DFT results

- lanthanum tungsten nitride [R3c, #161]: DD-RSH-CAM with spin-orbit coupling calculated VBM–CBM gap 1.78 eV [expt.: band gap 1.2 eV (powder)]
- perovskite O₃TbV [Pnma, #62]: r2SCAN+U (remark: 4f levels left out) volume increase of the Li-filled structure relative to the unfilled host 13.2 %, average open-circuit voltage (OCV) for Li insertion -0.02 V, ΔE vs. competing phases (Li-filled host) 173 meV/atom, moles of Li atoms taken up per mole of host formula units 1, average binding energy of interstitial Li -0.02 eV
- barium nickel silicide (BaNiSi₂) [Pmmn, #59]: r2SCAN calculated VBM–CBM gap 0.00 eV
- (123) Be₂GeP₄Sn surface [I4̄, #82]: r2SCAN (remark: may be polar) surface energy per unit area 1.12 J/m2
- TlNiS [P4/nmm]: r2SCAN cell volume per atom 20.4 A^3/atom
- barium gallium nitride (Ba₃GaN₃) [P6₃/m, #176], (0001) slab: r2SCAN surface energy per unit area 0.43 J/m2
- potassium sodium aluminum antimonide (K₆Na₃AlSb₄) [P6₃/mmc, #194]: r2SCAN+rVV10 cell volume per atom 33.1 A^3/atom [expt.: volume 33.66 Å³/atom (diffraction)]
- cesium tetraperoxotantalate(V) [I4̄2m, #121], (101) slab: r2SCAN surface energy per unit area 0.28 J/m2
- Mg2HgCdS4 [Pc]: r2SCAN+rVV10 cell volume per atom 23.8 A^3/atom
- magnesium palladium antimonide (MgPd₁₄Sb) [P4/mmm, #123]: r2SCAN cell volume per atom 15.3 A^3/atom
- Al₈GeO₁₄ [Pmc2₁, #26]: G0W0@r2SCAN calculated G₀W₀ quasiparticle band gap 5.51 eV
- tetragonal dimolybdenum nitride: r2SCAN B_0 320 GPa [expt.: Mo2N (phase not stated): bulk modulus 301 GPa]
- cadmium zinc oxide (Cd₄ZnO₅) [R3m, #160]: HSEsol cell volume per atom 14.9 A^3/atom
- (1̄12) La₂MgO₁₂Sr₂Ti₃ surface [P1, #1]: r2SCAN surface energy per unit area 1.26 J/m2
- CsAlO2 [Fd-3m]: G0W0 with spin-orbit coupling calculated VBM–CBM gap 7.49 eV
- F₈O₄₀TeTi₈Tl₈W₇ [C2, #5]: r2SCANh calculated VBM–CBM gap 4.07 eV